Crystal  Space group  Case  Functional  Result  experiment
Cd2HgS3  #44  (001) in-plane biaxial strain of -1.5%  PBEsol  unit-cell parameter a 4.073 Å; b 12.20 Å; lattice parameter c 5.964 Å; crystallographic density Dx 5.844 g/cc; ⟨dNN⟩ 2.519 Å; smallest first-neighbour distance of cadmium 2.515 Å  -
GeBiSb3Te7  #156  (0001) in-plane biaxial strain of -2.4%  rev-vdW-DF2  unit-cell parameter a 4.222 Å; lattice parameter c 24.40 Å; crystallographic density Dx 6.789 g/cc; ⟨dNN⟩ 3.018 Å; smallest first-neighbour distance of antimony 3.001 Å; largest Sb–ligand distance in the first coordination shell 3.178 Å  -
Mo2Rh3  P-3m1  at 20 GPa  PBEsol  unit-cell parameter a 2.659 Å; lattice parameter c 22.00 Å; crystallographic density Dx 12.34 g/cc; ⟨dNN⟩ 2.619 Å; smallest first-neighbour distance of molybdenum 2.605 Å; largest Mo–ligand distance in the first coordination shell 2.834 Å  -
β-Si3N4  #176  (0001) in-plane biaxial strain of +1%  PBE  unit-cell parameter a 7.740 Å; lattice parameter c 2.914 Å; crystallographic density Dx 3.082 g/cc; ⟨dNN⟩ 1.753 Å; smallest first-neighbour distance of silicon 1.753 Å; largest Si–ligand distance in the first coordination shell 1.760 Å  unstrained Si3N4 (β, P63/m): a = 7.606 Å, density 3.1 g/cm³ (ceramic, hot-pressed)
NbCrAlC  P-6m2  +0.8% biaxial strain in the (11-20) plane  r2SCAN  unit-cell parameter a 3.005 Å; lattice parameter c 13.35 Å; crystallographic density Dx 5.890 g/cc; ⟨dNN⟩ 2.229 Å; smallest first-neighbour distance of niobium 2.180 Å; largest Nb–ligand distance in the first coordination shell 2.188 Å  -
Sn4Ge3Si3  Imm2  +0.75% uniaxial strain along [001]  PBE  unit-cell parameter a 4.232 Å; b 4.261 Å; lattice parameter c 30.55 Å; crystallographic density Dx 4.684 g/cc; ⟨dNN⟩ 2.569 Å; smallest first-neighbour distance of silicon 2.498 Å  -
ordered W0.75Mo0.25O3  #65  -  LDA  unit-cell parameter a 7.571 Å; b 15.14 Å; lattice parameter c 3.786 Å; crystallographic density Dx 6.423 g/cc; ⟨dNN⟩ 1.891 Å; smallest first-neighbour distance of tungsten 1.892 Å  -
CdHgSSe  #156  -1.5% strain applied along the [11-20] axis  PBE  unit-cell parameter a 4.321 Å; lattice parameter c 7.078 Å; crystallographic density Dx 6.223 g/cc; ⟨dNN⟩ 2.616 Å; smallest first-neighbour distance of selenium 2.679 Å; largest Se–ligand distance in the first coordination shell 2.700 Å  -
SnGeSi2O8  #10  (001) in-plane biaxial strain of +1.5%  PBEsol  unit-cell parameter a 4.462 Å; b 2.917 Å; lattice parameter c 8.705 Å; crystallographic density Dx 5.504 g/cc; ⟨dNN⟩ 1.836 Å; smallest first-neighbour distance of germanium 1.908 Å  -
TaMoSe4  P-6m2  -  PBE+D3(BJ)  unit-cell parameter a 3.354 Å; lattice parameter c 12.66 Å; crystallographic density Dx 7.986 g/cc; ⟨dNN⟩ 2.562 Å; smallest first-neighbour distance of tantalum 2.581 Å; largest Ta–ligand distance in the first coordination shell 2.581 Å  -
Ge3HfO8  Immm  +1.5% uniaxial strain along [010]  PBEsol  unit-cell parameter a 5.926 Å; b 6.440 Å; lattice parameter c 6.494 Å; crystallographic density Dx 7.027 g/cc; ⟨dNN⟩ 1.911 Å; smallest first-neighbour distance of oxygen 1.889 Å  -
corundum-type Mg4Ta2O9  #165  (11-20) in-plane biaxial strain of +2.4%  r2SCAN  unit-cell parameter a 5.223 Å; lattice parameter c 14.36 Å; crystallographic density Dx 6.026 g/cc; ⟨dNN⟩ 1.970 Å; smallest first-neighbour distance of tantalum 1.903 Å; largest Ta–ligand distance in the first coordination shell 2.152 Å  unstrained Mg4Ta2O9 (P-3c1): a = 5.165, c = 14.046 Å (diffraction)
AuCu4Al5  #8  -  PBEsol  unit-cell parameter a 12.15 Å; b 4.111 Å; lattice parameter c 7.023 Å; crystallographic density Dx 6.780 g/cc; ⟨dNN⟩ 2.462 Å; conventional unit cell angle β 125.1 degrees  -
ordered Hf0.5Zr0.5N  #187  -  PBE  unit-cell parameter a 3.171 Å; lattice parameter c 5.469 Å; crystallographic density Dx 10.38 g/cc; ⟨dNN⟩ 2.278 Å; smallest first-neighbour distance of hafnium 2.272 Å; largest Hf–ligand distance in the first coordination shell 2.272 Å  -
W3Ge2Si4  C2/m  -  PBEsol  unit-cell parameter a 12.13 Å; b 4.579 Å; lattice parameter c 4.579 Å; crystallographic density Dx 10.76 g/cc; ⟨dNN⟩ 2.599 Å; conventional unit cell angle β 100.9 degrees  -
ScInAl2N4  I-4  -  PBEsol  unit-cell parameter a 4.687 Å; lattice parameter c 9.074 Å; crystallographic density Dx 4.494 g/cc; ⟨dNN⟩ 1.958 Å; smallest first-neighbour distance of indium 2.161 Å; largest In–ligand distance in the first coordination shell 2.161 Å  -
ferroelectric LiNbO3  R3c  -  PBE  unit-cell parameter a 5.190 Å; lattice parameter c 14.02 Å; crystallographic density Dx 4.506 g/cc; ⟨dNN⟩ 1.924 Å; smallest first-neighbour distance of lithium 2.084 Å; largest Li–ligand distance in the first coordination shell 2.266 Å  a = 5.148, c = 13.863 Å (297 K), density 4.64 g/cm³ (trigonal, X-ray density)
In4AsSb3  R3m  -  PBEsol  unit-cell parameter a 4.538 Å; lattice parameter c 44.45 Å; crystallographic density Dx 5.652 g/cc; ⟨dNN⟩ 2.751 Å  -
PtSeTe  #156  -  rev-vdW-DF2  unit-cell parameter a 3.940 Å; lattice parameter c 5.047 Å; crystallographic density Dx 9.831 g/cc; ⟨dNN⟩ 2.625 Å; smallest first-neighbour distance of selenium 2.603 Å; largest Se–ligand distance in the first coordination shell 2.603 Å  -
Pb2Ir2O5  #123  -  PBEsol  unit-cell parameter a 5.547 Å; lattice parameter c 4.013 Å; crystallographic density Dx 11.82 g/cc; ⟨dNN⟩ 2.144 Å  -
GaAlNAs  #25  -0.75% strain applied along the [100] axis  r2SCAN  unit-cell parameter a 3.512 Å; b 3.620 Å; lattice parameter c 5.034 Å; crystallographic density Dx 4.817 g/cc; ⟨dNN⟩ 2.093 Å; smallest first-neighbour distance of arsenic 2.349 Å  -
CdZnSSe  P3m1  +3% biaxial strain in the (11-20) plane  r2SCAN  unit-cell parameter a 4.126 Å; lattice parameter c 13.88 Å; crystallographic density Dx 4.828 g/cc; ⟨dNN⟩ 2.471 Å; smallest first-neighbour distance of cadmium 2.550 Å; largest Cd–ligand distance in the first coordination shell 2.690 Å  -
TiPdSi4  #22  20 GPa  PBEsol  unit-cell parameter a 4.559 Å; b 7.666 Å; lattice parameter c 8.645 Å; crystallographic density Dx 5.862 g/cc; ⟨dNN⟩ 2.507 Å; mean bond length between the Pd site and its 10 nearest neighbours 2.571 Å  -
Fe2As  P4/nmm  spins ferromagnetic  PBEsol  unit-cell parameter a 3.573 Å; lattice parameter c 5.773 Å; crystallographic density Dx 8.407 g/cc; ⟨dNN⟩ 2.362 Å  Fe2As (Cu2Sb type, P4/nmm): a = 3.634, c = 5.985 Å
ordered Hf0.5Zr0.5O2  #115  (001) in-plane biaxial strain of -0.8%  PBE  unit-cell parameter a 3.577 Å; lattice parameter c 5.273 Å; crystallographic density Dx 8.215 g/cc; ⟨dNN⟩ 2.064 Å; smallest first-neighbour distance of hafnium 2.058 Å; largest Hf–ligand distance in the first coordination shell 2.058 Å  -
rock-salt LaS  Fm-3m  -  PBEsol  unit-cell parameter a 5.804 Å; crystallographic density Dx 5.809 g/cc; ⟨dNN⟩ 2.902 Å  a = 5.852 Å (fcc), density 5.75 g/cm³ (293 K)
Ge2SeTe  Cm  -1% biaxial strain in the (010) plane  r2SCAN  unit-cell parameter a 7.579 Å; b 4.083 Å; lattice parameter c 6.920 Å; crystallographic density Dx 5.743 g/cc; ⟨dNN⟩ 2.659 Å; smallest first-neighbour distance of selenium 2.597 Å  -
HfZr2TiS8  #156  -  rev-vdW-DF2  unit-cell parameter a 3.587 Å; lattice parameter c 23.07 Å; crystallographic density Dx 4.298 g/cc; ⟨dNN⟩ 2.527 Å  -
FeCoB2  #38  -  PBE  unit-cell parameter a 3.002 Å; b 2.869 Å; lattice parameter c 7.310 Å; crystallographic density Dx 7.194 g/cc; ⟨dNN⟩ 1.967 Å; smallest first-neighbour distance of boron 1.836 Å  -
NaZn2BO3F2  #155  5 GPa  r2SCAN  unit-cell parameter a 4.788 Å; lattice parameter c 15.37 Å; crystallographic density Dx 4.089 g/cc; ⟨dNN⟩ 1.746 Å; mean bond length between the Zn site and its 4 nearest neighbours 1.906 Å  -
HfWTi2O8  #65  -3% strain applied along the [100] axis  r2SCAN  unit-cell parameter a 6.409 Å; b 6.652 Å; lattice parameter c 6.176 Å; crystallographic density Dx 7.392 g/cc; ⟨dNN⟩ 1.963 Å; smallest first-neighbour distance of oxygen 1.939 Å  -
MnCoPd2  #47  -  PBE  unit-cell parameter a 2.769 Å; b 3.721 Å; lattice parameter c 5.468 Å; crystallographic density Dx 9.631 g/cc; ⟨dNN⟩ 2.681 Å  -